Calculated properties

When β-MoB2 (at 5 GPa) is calculated with DFT (r2SCAN), the lattice constant a is 2.995 Å, the lattice constant c is 20.80 Å, the density is 7.250 g/cm³, the mean distance to the nearest neighbour is 1.924 Å, the shortest distance from B to its first shell of neighbours is 1.730 Å and the longest distance from B to its first shell of neighbours is 1.838 Å. Measurements on MoB2 (R-3m) at ambient pressure find a = 3.012, c = 20.94 Å (powder XRD). Measurements on MoB2 (rhomb, R-3m) at ambient pressure find a density of 7.12 g/cm³.

When MgBaAsF (space group P4/nmm, No. 129) is calculated with vdW-DF-cx, the volume is 23 Å³ per atom.

We ran DFT-PBEsol on AlNaPH (space group P63mc, No. 186) (remark: without LO-TO splitting) and found that its highest zone-center phonon frequency is 1605 cm⁻¹.

When Ti2N2O (space group C2/m, No. 12) is calculated with RPA@r2SCAN, the formation energy is -1.9 eV per atom.

When Ag2SiSe3 (space group P21/c) is calculated with hybrid DFT (HSE06), the theoretical smallest direct gap is 1.823 eV.

We ran DFT (r2SCAN) on K2NaF3 (space group I4/mmm, No. 139) and found that its density is 2.596 g/cm³, its mean distance to the nearest neighbour is 2.427 Å, its lattice constant a is 3.650 Å, its lattice constant c is 15.19 Å and its mean distance from the F site to its 6 nearest neighbours is 2.567 Å.

We ran DFT (r2SCAN) on Al2In2AsSb3 (space group P-4m2, No. 115) (on the lattice of In2Al2PSb3) and found that its lowest optical phonon at the zone centre (negative if imaginary) is 45.90 cm⁻¹.

We ran optB88-vdW on AlGa2ZnBa (space group I-4m2, No. 119) and found that its density of states within about 0.2 eV of the Fermi level is 0.330 states/eV per atom.

When Al2GaN3 (space group P63mc, No. 186) is calculated with r2SCAN-L, the volume is 11 Å³ per atom.

When Pb2AcKSe4 (space group I4/mmm, No. 139) is calculated with DFT-PBEsol, the theoretical smallest direct gap is 0.936 eV.

When Ca4PbTe5 (space group I4/mmm) (+1.8% shear strain between [100] and [001]) is calculated with hybrid DFT (HSE06) (remark: without LO-TO splitting), the highest zone-center phonon frequency is 186 cm⁻¹.

We ran PET-OMAD-S (machine-learned potential) on MgCdZnS3 (space group Cm) and found that its formation energy is -1.0 eV per atom.

We ran MACE-MPA-0 (machine-learned potential) on CuAu-ordered In0.5Ga0.5P (-0.5% uniaxial strain along [001]) and found that its energy relative to the unstrained cell is 0.127 meV/atom and its uniaxial stress, positive in tension is -0.344 GPa.

We ran DFT (r2SCAN) on InCoPt2 (space group P4/mmm, No. 123) (on the lattice of Pt2AuIn) and found that its density of states within about 0.2 eV of the Fermi level is 0.511 states/eV per atom, its mean Fermi velocity is 3.925 10⁵ m/s, its spin polarisation near the Fermi level is -45.59 % and its largest spin moment on one atom is 2.112 μB.

We ran DFT (r2SCAN) on PbO2 (space group C2/m, No. 12) (at 12 GPa) and found that its density is 11.25 g/cm³, its mean distance to the nearest neighbour is 2.254 Å, its shortest distance from Pb to its first shell of neighbours is 2.253 Å, its longest distance from Pb to its first shell of neighbours is 2.255 Å and its change in volume is -19.95 %. Experimentally, PbO2 (P42/mnm) at ambient pressure has a density of 9640 kg/m³ (298 K).

When GaAl4As4Sb (space group I-4m2) is calculated with DFT-PBEsol, the transverse speed of sound in a polycrystal is 2.994 km/s and the elastic Debye temperature is 343.3 K.